Ti2W2Co2NiPt in Cmmm, ε_biax = -0.5% in the (001) plane; SevenNet-0 (machine-learned potential); volume 13.6 Å³ per atom
KBrCl6 in C2/m; GGA-PBEsol; volume 30.0 Å³ per atom
beta-O in R-3m, ε_biax = +1% in the (0001) plane; SevenNet-0+D3(BJ) (machine-learned potential) (remark: doubtful: it relaxed to a cell whose proportions differ from the given one's by over 8%); volume 19.8 Å³ per atom
MgAgGaSe3 in Cm; r²SCAN; volume 25.4 Å³ per atom
C28H30O2S2 in P-1; HSE06+D3(BJ) (remark: doubtful: the cell isn't fully relaxed); volume 9.5 Å³ per atom [experiment: volume = 9.95 Å³/atom (293 K, diffraction)]
Mo2Ga2C in P6_3/mmc, [0001] axis strained uniaxially by -0.8%; SevenNet-l3i5 (machine-learned potential); volume 14.8 Å³ per atom
VCo3 in P6_3/mmc, ε_biax = -3% in the (0001) plane; r²SCAN; volume 10.0 Å³ per atom [experiment: unstrained VCo3 (P6/mmm): volume = 11.21 Å³/atom (diffraction)]
BaSrRu2O6 in Imm2; PET-OMat-S (machine-learned potential); volume 12.9 Å³ per atom